stishovite (silica) [P4_2/mnm]; MACE-MPA-0 (machine-learned potential); average volume per atom 8.1 Å³ per atom [experiment: volume = 7.75 Å³/atom (diffraction)]
Zn3Mn(0001) surface [P6_3/mmc], 8.7 Å film; DFT (PBE); magnetization M 0.90 μB per atom
LiAlO2 [P41212], neutral Al interstitial, 32-atom cell; DFT (PBEsol); net magnetic moment of the simulation cell (spin only) 1 Bohr magnetons; maximum site-projected spin moment 0.033 Bohr magnetons
chalcopyrite copper indium diselenide(110) surface [I-42d], 8.2 Å film; DFT (PBEsol); valence band maximum below the vacuum level 5.04 eV [experiment: CuInSe2 (I-42d): ionisation energy = 5.65 eV (single crystal, (011) face, photoelectron spectroscopy)]
Mo2Fe(11-20) surface [P-3m1], 6.5 Å film; DFT (PBEsol); mean nearest-neighbour distance 2.576 angstrom; slab thickness between the outermost nuclei 4.272 angstrom; minimum interatomic distance 2.576 angstrom
β-Ge3N4 [P63/m], (0001) surface, 6.2 Å film; DFT-LDA; calculated energy band gap 1.16 eV
ordered W0.25Mo0.75S2 [Cm]; DFT (PBE); electron band mass 0.75 m₀
cadmium oxide [Fm-3m]; DFT (PBEsol); average volume per atom 13.0 Å³ per atom [experiment: volume = 12.95 Å³/atom (diffraction)]